Calculated properties

With MACE-MPA-0 (machine-learned potential), we obtain for GeSi2O6 in C2 a volume of 13.6 Å³ per atom.

With WC, we obtain for Cd5HgS3Se3 in #8 a computed band gap of 0.36 eV.

Calculations on Ag6SnBi in Pmm2 with DFT (PBE) yield a density of 9.983 g/cm³, a mean distance to the nearest neighbour of 2.974 Å, a lattice constant a of 4.854 Å, a lattice constant b of 6.183 Å, a lattice constant c of 5.404 Å and a mean distance from the Sn site to its 12 nearest neighbours of 3.052 Å.

With DFT (PBE), we obtain for ordered W0.5Mo0.5N in #25 ([001] axis strained uniaxially by -1%) a longest distance from W to its first shell of neighbours of 2.199 Å and a mean transverse strain of 0.228 %.

Calculations on ordered Zr0.25Ti0.75O2 in #10 with DFT (PBE) yield a hole mass (harmonic mean over directions) of 2.407 m_e.

With Stillinger-Weber (force field), we obtain for ordered HgS0.5Se0.5 in #156 a volume of 26.6 Å³ per atom.

Calculations on Ga3NPAs in #156 (biaxial ε_∥ = +2.4%, (11-20) plane) with DFT (PBEsol) yield a density of states within about 0.2 eV of the Fermi level of 0.089 states/eV per atom, an energy relative to the unstrained cell of 10.55 meV/atom and a mean in-plane stress, positive in tension of 3.739 GPa.

Calculations on GaAlO3 in Cm (-1.6% biaxial strain in the (001) plane) with vdW-DF-C09 yield a hole mass (harmonic mean over directions) of 3.342 m_e.

Calculations on Li2CdPb in Fm-3m with r2SCAN meta-GGA yield a volume of 19.6 Å³ per atom. When it is measured, the volume is 18.71 Å³/atom (diffraction).

Calculations on SnZrO3 in #160 (biaxial ε_∥ = +0.5%, (0001) plane) with DFT (PBEsol) yield a volume of 14.5 Å³ per atom.

With DFT (PBE), we obtain for ZrS3 in #11 (same cell size and shape as TiS3) a computed smallest direct gap of 0.322 eV. As measured, unstrained ZrS3 (ZrSe3 type, P21/m) has a smallest direct gap of 2.57 eV (single crystal, E perpendicular to b, optical absorption).

With DFT (PBEsol), we obtain for inverse perovskite La3InO a formation energy of -1.50 eV per atom.

With DFT (PBEsol), we obtain for RuCoPtSi6 in #156 a volume of 14.3 Å³ per atom.

With DFT (PBE), we obtain for ScPb2TaO6 in #25 a mean electron effective mass of 0.35 electron masses.

Calculations on VNiSi in #216 with DFT (PBE) yield a volume of 13.7 Å³ per atom.

Calculations on cubic In2Ge2O7 (biaxial ε_∥ = +1.2%, (001) plane) with GLLB-SC yield a computed band gap of 3.03 eV. When unstrained In2Ge2O7 (C2/m) is measured, the band gap is 4.43 eV.

Calculations on ScNaSn in #216 with DFT (PBE) yield a lowest optical phonon at the zone centre (negative if imaginary) of 103.8 cm⁻¹.

With DFT-LDA, we obtain for ordered Hf0.5Zr0.5NiSn in #160 (uniaxial ε_[0001] = +2%, ε_⊥ = 0) a hole mass (harmonic mean over directions) of 0.578 m_e, an energy relative to the unstrained cell of 5.198 meV/atom and a uniaxial stress, positive in tension of 4.777 GPa.

Calculations on LuScSi2O7 in #5 (biaxial ε_∥ = +2.4%, (100) plane) with DFT (PBEsol) yield a mean electron effective mass of 2.23 electron masses.

Calculations on NbW2Ta in P2/m (-2.4% biaxial strain in the (001) plane) with PET-OMat-S (machine-learned potential) yield a volume of 16.8 Å³ per atom.

Calculations on dhcp Al (P63/mmc starting geometry) with DFT (PBEsol) yield a bulk modulus of 82 GPa. Experiment gives Al (Fm-3m) a bulk modulus of 75.5 GPa (99.996% purity).

Calculations on ordered Ba0.75Sr0.25Si2 in #65 (biaxial ε_∥ = +1.6%, (001) plane) with DFT (PBEsol) yield a longest distance from Sr to its first shell of neighbours of 3.475 Å and a strain normal to the (001) plane of -1.361 %.

Calculations on W2VN3 in #71 with rSCAN (remark: not the ground state) yield a density of states within about 0.2 eV of the Fermi level of 0.495 states/eV per atom, a spin polarisation near the Fermi level of 48.17 % and a largest spin moment on one atom of 1.885 μB.

Calculations on Mg2ScGa3O8 in #166 with DFT (PBEsol) yield a formation energy of -2.51 eV per atom.